Computed values

Cr2NbWN4 (P3m1), +1.6% biaxial strain in the (0001) plane / PET-OMat-S (machine-learned potential) / atomic volume 11.7 Å³ per atom
Cd5ZnSe4Te2 (P3m1) / TPSSh / computed band gap E_g 0.76 eV
Fe3InCd2 (P4/mmm) / SevenNet-l3i5 (machine-learned potential) / atomic volume 16.0 Å³ per atom
Ba2PdNiSb2 (P-6m2), +2.4% biaxial strain in the (0001) plane / HISS / computed band gap E_g 0.00 eV
TaCr2Co5 (Cmmm) / DFT (PBEsol) / DOS within ~0.2 eV of E_F 1.144 states/eV per atom / Voigt–Reuss–Hill shear modulus 126.9 GPa / VRH Young's modulus 329.1 GPa / ν (Hill average) 0.296 / v_L (polycrystal) 6.379 km s⁻¹ / S-wave velocity of the polycrystalline material 3.433 km s⁻¹
Li4Sr4Bi3Sb (I4mm), -0.75% uniaxial strain along [100] / MVS / computed min. direct gap 1.395 eV
CdPbMg2O4 (Pmm2) / DFT-LDA / hole effective mass (harmonic mean over directions) 1.987 m_e
Fr2NaLiSe2 (P-4m2) / HSE06 hybrid DFT / a-axis lattice constant 4.899 Å / c 8.227 Å / ρ_calc 5.332 g cm⁻³ / avg. NN distance r_NN 3.143 Å / minimum first-shell coordination distance d_min of Na 2.854 Å / longest Na–neighbour distance in the first coordination sphere 2.854 Å
K6Fe2O5 (Cm), +1.6% uniaxial strain along [001], other dimensions held / DFT (PBEsol) / net spin moment 0.00 μB/atom
LiNbN2 (R-3m) / DFT (PBEsol) / atomic volume 12.3 Å³ per atom
C8H22N2O20 (P-1), at 4.5 GPa / rVV10 / atomic volume 7.4 Å³ per atom; vs experiment: C8H22N2O20 (P-1) at ambient pressure: volume 8.80 Å³/atom (100 K, diffraction)
SnPt3S3Se5 (Pm) / rev-vdW-DF2 / atomic volume 21.2 Å³ per atom
MgHfPtZn (P42/mmc) / TM / DOS within ~0.4 eV of E_F 0.430 states/eV per atom
Ca2IrZnO6 (C2/m) / v2-sregTM / net spin moment 0.30 μB/atom
CsKVF2Br4 (I-4m2), on the lattice of CsRbVF2Br4 / HSE06 hybrid DFT / computed band gap E_g 2.58 eV
Zr2Mo2C3 (R-3m) / DFT (PBEsol) / computed band gap E_g 0.00 eV
Ca2Ag7AuP4 (Pm), +1.2% biaxial strain in the (001) plane / SevenNet-l3i5 (machine-learned potential) / strain energy per atom 1.601 meV atom⁻¹ / mean biaxial stress (tension positive) 1.099 GPa
Li2CrBr4 (C2/m), -0.8% biaxial strain in the (010) plane / DFT (PBEsol) (remark: doubtful: the gap is so narrow that the bands may be inverted) / CBM effective mass 1.02 m_e
ScInS2 (P63/mmc), +0.5% biaxial strain in the (10-10) plane / DFT (PBEsol) / atomic volume 21.5 Å³ per atom
KCd2Hg2Sb3 (R-3m), on the lattice of KCd2Hg2As3 / DFT (PBEsol) / DOS within ~0.2 eV of E_F 0.162 states/eV per atom
Ca2BiNbO6 (C2/m) / MACE-MPA-0 (machine-learned potential) / lowest zone-centre optic mode frequency (negative when imaginary) -111.2 1/cm
MoCoNi2 (P4/mmm) / MS1 / DOS within ~0.2 eV of E_F 1.385 states/eV per atom / ⟨v_F⟩ 2.114 10⁵ m/s
Zr5C4O (R-3m) / DFT (PBEsol) / lowest zone-centre optic mode frequency (negative when imaginary) 89.96 1/cm
KHgF3 (Pm-3m) / HSE12s / computed band gap E_g 2.75 eV